First-principles data

compound; space group; functional; result; experiment
Cd1 N1 Zr3; Pmmm, #47; MACE-MPA-0 (machine-learned potential); V/N 18.8 A^3/atom; -
Zr6SnSi; Pm-3; hybrid DFT (HSE06); "electronic density of states near the Fermi level (within about 0.4 eV) 1.029 states/eV per atom; Voigt–Reuss–Hill shear modulus 43.88 GPa; aggregate Young's modulus Y (VRH) 115.8 GPa; largest normal-mode wavenumber at the simulation cell's Brillouin-zone center 240.3 cm^-1; enthalpy of mixing ΔH_mix from the Pm-3n end members Zr3Si and Zr3Sn 17.16 meV per atom; Poisson's ratio (Voigt–Reuss–Hill average) 0.320"; -
Ir3 Ru1; Pmmm, #47; DFT (r2SCAN); bulk elastic modulus 370 GPa; Ir0.75Ru0.25 (alloy, Fm-3m): bulk modulus 332 GPa (X-ray diffraction in a diamond anvil cell)
In3 Li1 Sc3 Si2; P-62m, #189; DFT-LDA; theoretical E_g 0.00 eV; -